Pb5SnSe6 (No. 12) / LC-ωPBE / calculated minimum direct band gap 4.296 eV
C54 titanium digermanide, +1% axial strain in the [100] direction / PBEsol+DMFT / largest paramagnetic-state d-shell local moment at long times 0.077 Bohr magnetons / largest instantaneous d-shell moment m_inst 1.638 Bohr magnetons / mass enhancement m*/m 1.114
RhCo5Ni4 (P3m1), -1.5% biaxial strain in the (0001) plane / MACE-MPA-0 (machine-learned potential) / total energy per atom referenced to zero strain 7.313 meV per atom / mean in-plane normal stress in the tension-positive convention -7.147 GPa
Zr5MnRh4 (No. 123) / PBEsol / bulk modulus B0 179 GPa
Au2ZnSiS4 (No. 82) / PBEsol / wavenumber of the lowest-lying optical phonon at the Brillouin zone centre (negative if imaginary) -25.73 1/cm
Ir3Zn4 (No. 166) / PBEsol / bulk modulus B0 184 GPa
Pb3GeS2Se2 (No. 65) / r2SCAN / a-axis length 8.407 Å / lattice constant b 11.95 Å / c-axis length 4.188 Å / ρ 7.231 g cm⁻³ / mean nearest-neighbor separation 2.923 Å
Hg2Zn5Te7 (No. 119) / Stillinger-Weber (force field) / bulk modulus B0 49 GPa
Ca4Te3S (No. 221) / PBEsol / calculated minimum direct band gap 1.455 eV
Ag5NiSn2 (No. 160) / r2SCAN / ρ 9.754 g cm⁻³ / mean nearest-neighbor separation 2.761 Å / a-axis length 4.650 Å / c-axis length 22.79 Å / average first-shell bond length around the Ag site 2.980 Å
beta-Sn (I41/amd), +6.75% shear strain between [110] and [001] / revTPSS / calculated band gap 0.0 eV [lab value: unstrained Sn (I41/amd): band gap = 0 eV (a metal, no gap)]
TaTiPtSe6 (No. 8), external pressure of 0.5 GPa / PBEsol+DMFT / largest paramagnetic-state d-shell local moment at long times 0.259 Bohr magnetons / largest instantaneous d-shell moment m_inst 1.516 Bohr magnetons / mass enhancement m*/m 1.135
CaBeP2Te3Se3 (No. 1) / rev-vdW-DF2 / formation energy -0.4 eV atom⁻¹
Nb2Co2GeSi (No. 26), external pressure of 8 GPa / PBEsol / N(E) within ~0.4 eV of EF 0.543 states/eV per atom
TaTiNbW4Cr (R-3m), R-3m order with 0% unlike pairs / PBEsol / N(E) within ~0.4 eV of EF 0.819 states/eV per atom / energy relative to the ordered R3m structure 1.284 meV per atom
In5GeS4 (No. 87), at the lattice parameters of Sc5GeS4 / r2SCAN / reflectivity R(λ = 589 nm) 31.42 % / refractive index at a wavelength of 589 nm 1.710 / optical constant k at λ = 589 nm 1.621 / refractive index at a wavelength of 193 nm 1.433 / optical constant k at λ = 193 nm 2.394
Ba2GaTe4 (No. 11) / PET-OMAD-S (machine-learned potential) / polycrystalline shear modulus in the Voigt-Reuss-Hill approximation 11.31 GPa / polycrystalline Young's modulus (Hill) 29.51 GPa / Poisson's ratio (Voigt–Reuss–Hill average) 0.304 / polycrystalline P-wave velocity 2.650 km s⁻¹ / aggregate shear-wave velocity VS 1.405 km s⁻¹ / Debye temperature from elastic constants 142.4 K
CuFe2Si (Fm-3m) / LDA / N(E) within ~0.2 eV of EF 0.995 states/eV per atom / ⟨vF⟩ 2.590 10⁵ m/s / near-EF spin polarization -54.15 % / max. atomic spin moment ms 1.023 Bohr magnetons
TaNb3Ni8Cu4 (No. 42), external pressure of 10 GPa / PBEsol / N(E) within ~0.4 eV of EF 0.594 states/eV per atom
pyrite-type platinum dinitride, -1.6% isotropic strain within the (001) plane / HSE06 (remark: doubtful) / directional harmonic mean hole mass ⟨1/mh*⟩⁻¹ 0.283 m_0
cadmium metaborate (CdB2O4) (No. 87), -3.6% axial strain in the [001] direction / DD-RSH-CAM / calculated band gap 6.1 eV
Ag2CdGeS3Te (No. 7) / r2SCAN (remark: doubtful) / directional harmonic mean hole mass ⟨1/mh*⟩⁻¹ 0.391 m_0
BaIr (No. 63) / SCAN (remark: doubtful) / ⟨vF⟩ 3.771 10⁵ m/s
B5PAs3Sb (No. 160) / PBEsol / CBM effective mass 0.32 m_0